Simulation summary

HfCdF₆ (R3̄, #148), at 6 GPa / evGW0@r2SCAN / calculated min. direct gap: 10.00 eV
metacinnabar (HgS) / DFT (r2SCAN) / reflectivity R(λ = 589 nm): 26.10 % / index of refraction at 589 nm: 2.915 / extinction coefficient κ (λ = 589 nm): 0.671 / index of refraction at 193 nm: 1.802 / extinction coefficient κ (λ = 193 nm): 1.432 [experimental value: refractive index 3.37 (at 589 nm, 4-coordinate polymorph)]
alpha-Sc / DFT (PBEsol) / density of states within about 0.4 eV of the Fermi energy: 1.702 states/eV per atom
PdTa₂S₆ (C2/m, #12), +0.75% biaxial strain in the (001) plane / r2SCAN+D3(BJ) / volume per atom: 20 Å³ per atom [experimental value: unstrained PdTa2S6 (C2/m): volume 19.25 Å³/atom (diffraction)]
MoSeTe (P1, #1) / rev-vdW-DF2 / density of states within about 0.4 eV of the Fermi energy: 0.333 states/eV per atom
Eu₂SiN₂O₂ (P3̄m1, #164), at 2 GPa / hybrid DFT (HSE06) / maximum local spin moment: 5.904 Bohr magnetons
CuRuCaSi₂ (C2, #5) / MACE-MPA-0 (machine-learned potential) / formation energy: -0.5 eV per atom
RbKBrI (P4/mmm), +0.8% biaxial strain in the (110) plane / PBE0@PBE / calculated bandgap energy: 5.9 eV
HfCr4In3 (P4/mmm) / DFT (PBEsol) / density of states within about 0.2 eV of the Fermi energy: 0.691 states/eV per atom / spin polarization near the Fermi level: -50.88 % / Hill shear modulus: 54.31 GPa / Young's modulus (Voigt–Reuss–Hill average): 140.0 GPa / c11: 143.6 GPa / c12: 100.3 GPa
SnHgCu₂Se₂S₂ (Fmm2, #42) / DFT (r2SCAN) / volume per atom: 23 Å³ per atom
Bi₂ScBa₇O₂ (I4/mmm, #139) / DFT (PBEsol) / formation energy: -1.2 eV per atom
Hg₆PbMgSe₈ (Pm, #6), on the lattice of CdPbHg6Se8 / hybrid DFT (HSE06) / strong-absorption onset (α = 10 μm⁻¹): 2.111 eV / reflectivity R(λ = 589 nm): 28.99 % / index of refraction at 589 nm: 3.263 / extinction coefficient κ (λ = 589 nm): 0.456 / index of refraction at 193 nm: 2.142 / extinction coefficient κ (λ = 193 nm): 1.315
BTe (Fmm2, #42) / TASK (remark: doubtful) / directionally averaged hole effective mass (harmonic mean): 0.262 m_0
Cd2TaN3 (C2/m), +0.8% uniaxial strain along [100] / DFT (PBEsol) (remark: doubtful) / directionally averaged hole effective mass (harmonic mean): 0.587 m_0
MoBi₂O₆ (Aea2, #41) / hybrid DFT (HSE06) / calculated bandgap energy: 3.1 eV [experimental value: MoBi2O6 (orthorhombic gamma phase (Aurivillius), Pca21): band gap 2.73 eV (powder, UV-Vis diffuse reflectance)]
Li2TaNbO6 (R3) / MACE-MPA-0 (machine-learned potential) / volume per atom: 11 Å³ per atom
Al₃S₄ (Fd3̄m, #227) / DFT (LDA) / bulk modulus B0: 93 GPa
Sn₄CaSe₅ (R3̄m, #166), +2.4% shear strain between [0001] and [11-20] / AM05 (remark: doubtful: the gap is so narrow that the bands may be crossed or inverted) / calculated min. direct gap: 0.044 eV
MnZrO₄ (P2₁/c, #14), on the lattice of TiMnO4 / DFT (r2SCAN) / directionally averaged hole effective mass (harmonic mean): 2.305 m_0 / maximum local spin moment: 2.666 Bohr magnetons
MoHgO₄ (P2/c, #13) / TPSS / volume per atom: 13 Å³ per atom [experimental value: MoHgO4 (C2/c): volume 13.58 Å³/atom (diffraction)]
NaCuS (P63/mmc) / DFT (r2SCAN) / D_calc: 3.730 g/cc / average nearest-neighbor distance: 2.505 Å / a-axis lattice constant: 3.898 Å / lattice constant c: 8.023 Å / average of the 2 shortest interatomic distances from the Na site: 3.015 Å
VWHfTe₆ (P3m1, #156) / r2SCAN+rVV10 / density of states within about 0.2 eV of the Fermi energy: 0.470 states/eV per atom / spin polarization near the Fermi level: 45.16 % / maximum local spin moment: 1.686 Bohr magnetons
AgCo4 (I4/m) / BLYP / total magnetic moment per atom: 1.3 μB/atom
AlB₂N₂Sb (Imm2, #44) / mTASK / calculated bandgap energy: 0.0 eV